DFT results

Formula & Space group & System & observed & Method & Result \\
\hline
CuGaI4 & Pban & - & - & r²SCAN & average electron effective mass 0.38 m_e \\
gallium(II) sulfide & C2/m, monoclinic & - & GaS (P63/mmc): volume 21.57 Å³/atom (diffraction) & r2SCAN+rVV10 & average volume per atom 21.8 Å³/atom \\
CsLaS₂ & R3̄m, rhombohedral & - & - & r²SCAN & ΔH_f -2.18 eV/atom \\
KGaS2 & I-42d & gap: HSE06, wavelength: 1064, thickness: 500 & - & PBE with independent particles and HSE06's gap & electronic contribution to the relative permittivity at the independent-particle level 4.50 \\
cesium aluminate & Fd3̄m, cubic & - & - & LDA & TD-DFT optical penetration depth δ_p at λ = 30.4 nm 31.5 nm; TD-DFT optical penetration depth δ_p at λ = 58.4 nm 9.4 nm; 30.4 nm reflectivity calculated with time-dependent DFT 0.60 %; 58.4 nm reflectivity calculated with time-dependent DFT 11.0 % \\
lead squarate & I4/mcm, tetragonal & - & - & r2SCAN+rVV10 & ε(0) 20.1 \\
CsRb₂ & P6₃/mmc, hexagonal & - & - & r²SCAN & ΔH_f 0.01 eV/atom \\
Li₂ZnSiTe₄ & I4̄2m, tetragonal & - & - & HSE06 with spin-orbit coupling & calculated energy gap 1.55 eV \\
LuBe5 & P6/mmm & - & - & r²SCAN & average volume per atom 11.0 Å³/atom \\
NaPbScS₃ & Imm2, orthorhombic & - & - & r²SCAN & calculated energy gap 1.84 eV \\
KCu₂Si & R3̄m, rhombohedral & - & - & PBEsol & intrinsic resistivity at 300 K 15.6 μΩ-cm \\
NaBa₄B₃P₆ & Im3̄m, cubic & start: r²SCAN & - & G0W0@r2SCAN & lowest direct E_g^QP (G0W0 from r2SCAN) 2.63 eV; direct QP gap minus fundamental QP gap (G_0W_0 from r2SCAN) 0.00 eV \\
CsBiBr₄ & P4/nbm, tetragonal & - & - & r2SCAN+rVV10 & net magnetic moment μ 0.00 μB per atom \\
Sr₂CuNS & P4/mmm, tetragonal & - & - & r²SCAN & ΔH_f -1.20 eV/atom \\
SrAgP & P63/mmc & - & - & r2SCAN+rVV10 & average electron effective mass 0.55 m_e \\
epsilon-InSe & P-6m2 & - & band gap 1.31 eV (4 K, near-band-edge photoluminescence peak) & DD-r2SCANH with spin-orbit coupling & calculated energy gap 1.43 eV \\
MoTc₃Al₂B₄ & Amm2, orthorhombic & - & - & HSE06 & net magnetic moment μ 0.03 μB per atom \\
Mo3Sb4Te2S6 & P-6m2 & wavelength: 633, thickness: 10 & - & PBEsol & CIELAB b* -3; chroma C* 4; solar absorptance of a flat surface 38 %; luminous transmittance in daylight (10 nm film) 23 %; hyperbolic bandwidth 1.15 eV; reflectivity difference ΔR between polarisations at λ = 633 nm 2 points \\
Lu3Ru2Ge3 & Cmcm & - & - & r²SCAN & spin polarization of the current (negative for minority spin) 0.0 %; minimum plasma frequency over all directions 1.71 eV; largest principal plasma frequency 2.98 eV; ρ × λ 33.3 10⁻¹⁶ Ω m²; resistivity–mean free path product along the most favorable axis 21.0 10⁻¹⁶ Ω m²; resistivity × electron MFP, worst axis 55.7 10⁻¹⁶ Ω m² \\
CaSnN₂ & R3̄m, rhombohedral & - & band gap 2.3 eV (UV-vis diffuse reflectance) & HSE06 & calculated lowest direct bandgap 2.83 eV \\
Ga₃IrSeS₂ & Cm, monoclinic & - & - & r2SCAN+rVV10 & calculated energy gap 1.89 eV \\
PbHfO₄ & Pca2₁, orthorhombic & temperature: 300 & - & Boltzmann equation in PET-MAD, on a structure that the potential relaxed and DFT didn't & ratio of coherences' conductivity κ_C to total lattice thermal conductivity at 300 K (Boltzmann equation, machine-learned force field) 5 %; relative contribution of four-phonon processes to the scattering of heat-carrying modes at 300 K, from the Boltzmann transport equation with a machine-learned potential 3 %; Λ_50 at 300 K (phonon BTE, MLIP) 55.0 nm \\
Na₂ZnGeO₄ & Pc, monoclinic & - & - & r²SCAN & average electron effective mass 0.39 m_e \\
KAu(IO₃)₄ & P1, triclinic & - & - & r2SCAN, static, by perturbation theory & powder d_eff in the static limit 8.65 pm/V; static SHG coefficient d for parallel polarizations in the optimal direction 17.27 pm/V \\
Ba₂HfS₄ & I4/mmm, tetragonal & - & - & a calculation of effective masses (r2SCAN on HSE06's structure, without spin-orbit coupling) & average effective mass of holes 1.03 m_e; electron DOS mass 0.93 m_e; minimum directional electron effective mass 0.20 m_e; energy separation to the next conduction band at the CBM 1.02 eV; DOS effective mass m_d* for holes 2.19 m_e; minimum eigenvalue of the hole effective-mass tensor 0.57 m_e \\
PtSnSe & Pca2₁, orthorhombic & - & - & r²SCAN & calculated lowest direct bandgap 0.69 eV \\
Na₂Ga₃N₃ & P3m1, trigonal & - & - & r²SCAN & crystal density 3.97 g/cm3; energy relative to competing phases 86 meV per atom; E_coh 3.53 eV/atom; density of states at the Fermi level 0.11 per eV per atom \\
Y2In4O9 & P-3c1 & - & - & r²SCAN & electron DOS mass 0.32 m_e; minimum directional electron effective mass 0.31 m_e; effective electron mass m_n* in the direction of largest mass 0.37 m_e; energy separation to the next conduction band at the CBM 0.92 eV; DOS effective mass m_d* for holes 22.85 m_e; minimum eigenvalue of the hole effective-mass tensor 7.64 m_e \\
ZrV₂O₆F₂ & P3̄m1, trigonal & - & - & r²SCAN & calculated lowest direct bandgap 3.03 eV \\
BaTl₃ & P6₃/mmc, hexagonal & - & - & anisotropic Eliashberg theory in PBEsol & T_c obtained by solving the anisotropic Eliashberg equations 2.0 K \\
BaSnH & Cmcm & - & - & r2SCAN+rVV10 & calculated energy gap 0.00 eV \\
Rb2AgBiF6 & Fm-3m & - & - & the Bethe-Salpeter equation (on r2SCAN's bands) & BSE binding energy of the lowest singlet exciton 2.164 eV; energy offset ΔE of the lowest optically bright exciton from the lowest singlet state 1166 meV; total oscillator strength f_tot of the first bright exciton 4.73 per nm³; oscillator strength f of the lowest-energy bright exciton, maximized over light polarization 4.7 per nm³; exciton singlet–triplet splitting 364.3 meV \\